[DFT-r2SCAN] orthorhombic CaMnSb3(2 1 0) in Pbcm: surface energy = 0.55 J/m^2
[DFT-r2SCAN] AcCdPO in P4/nmm, temperature: 300: lattice thermal conductivity along [001] at 300 K obtained by solving the BTE with r2SCAN force constants = 2.65 W m⁻¹ K⁻¹
[Boltzmann equation in r²SCAN+rVV10, with As's mass set to 121.8] monoclinic AuAsTe in C2/c, temperature: 300, mass of: As, mass: 121.8: relative coherence contribution to the lattice thermal conductivity at 300 K (BTE, r2SCAN, one element's mass changed) = 1.80 %, Γ_4ph/Γ_total of heat-carrying phonons at 300 K (r2SCAN, BTE, mass of one element changed) = 8.4 %, phonon MFP at 50% κ_L accumulation at 300 K from the r2SCAN BTE with the atomic mass of one element modified = 42.2 nm, BTE-calculated LTC along the a axis at 300 K using r2SCAN with one element assigned a different mass = 4.12 W m⁻¹ K⁻¹, phonon thermal conductivity along the b axis at T = 300 K from r²SCAN Boltzmann transport calculations with the mass of one atomic species modified = 1.72 W m⁻¹ K⁻¹, phonon thermal conductivity in the c direction at 300 K from the BTE with r2SCAN force constants and one element assigned a different mass = 4.18 W m⁻¹ K⁻¹
[phonons alone in r²SCAN, at 300 K] LiGa2 in P63/mmc: mean free path of conduction electrons at 300 K with the r2SCAN meta-GGA = 6.7 nm
[r²SCAN+rVV10] tetragonal InPS4 in I-4: calculated band gap E_g = 2.80 eV; vs measured: band gap = 3.44 eV
[DFT-r2SCAN] hexagonal Mg3Al2B10 in P6/mmm: net spin moment = 0.00 μB/atom
[optB86b-vdW] monoclinic germanium monosulfide in P21/m: net spin moment = 0.00 μB/atom
[DFT-r2SCAN] tetragonal HfZr2GeO8 in I-42m: formation energy per atom = -3.28 eV per atom
[HSE06+D3] rhombohedral Ga2SeS2 in R3m: formation energy per atom = -0.72 eV per atom
[DFT-r2SCAN] hexagonal AlNb3O6 in P6322: calculated band gap E_g = 1.53 eV
[DFT-r2SCAN] cubic ZnBe3Te4 in P-43m: Debye-averaged speed of sound = 2.92 km/s, maximum sound velocity over all directions = 4.75 km/s, minimum sound velocity over all directions = 2.26 km/s, acoustic impedance Z (polycrystal) = 23.4 MRayl, Cahill minimum thermal conductivity κ_min at 300 K = 0.61 W m⁻¹ K⁻¹
[r²SCAN+U] orthorhombic CuZnTa2O7 in Pca21: cell volume per atom = 11.3 Å³/atom
[DFT-HSE06] tetragonal ordered Cd0.5Zn0.5S in P-4m2: lattice thermal conductivity along the most conductive direction at 300 K from the Boltzmann transport equation with HSE06 = 16.03 W m⁻¹ K⁻¹
[DFT-r2SCAN] monoclinic Cs8KYZr3Sb8 in C2: crystal density = 4.07 g/cc, energy relative to competing phases = 12 meV atom⁻¹, cohesive energy per atom = 3.01 eV per atom
[DFT-r2SCAN] hexagonal TcSi in P-6m2: cell volume per atom = 14.0 Å³/atom
[r²SCAN+rVV10] hexagonal ordered Ga0.5Al0.5SiAs(0001) in P63mc (remark: may be polar): surface energy = 1.19 J/m^2
[DFT-r2SCAN] tetragonal YBeSi in I41md: formation energy per atom = -0.69 eV per atom
[DFT-r2SCAN] rhombohedral ordered GeTe0.5Se0.5(10-14) in R3m: surface energy = 0.20 J/m^2
[revTPSS] VFe3 in Fm-3m: cell volume per atom = 11.2 Å³/atom
[DFT-r2SCAN] hexagonal W2OsN in P-6m2: bulk modulus K = 392 GPa
[r²SCAN+rVV10] orthorhombic ordered Ga0.2Al0.8As in Cmc21: formation energy per atom = -0.56 eV per atom
[r²SCAN+U] monoclinic Tl2Ni2O7(0 0 1) in C2, no spin: surface energy = 1.39 J/m^2
[DFT-HSE06] K23Bi9O24 in Cm: calculated band gap E_g = 2.03 eV
[DFT-r2SCAN] Sc18CO6N11 in Pmm2: cell volume per atom = 11.3 Å³/atom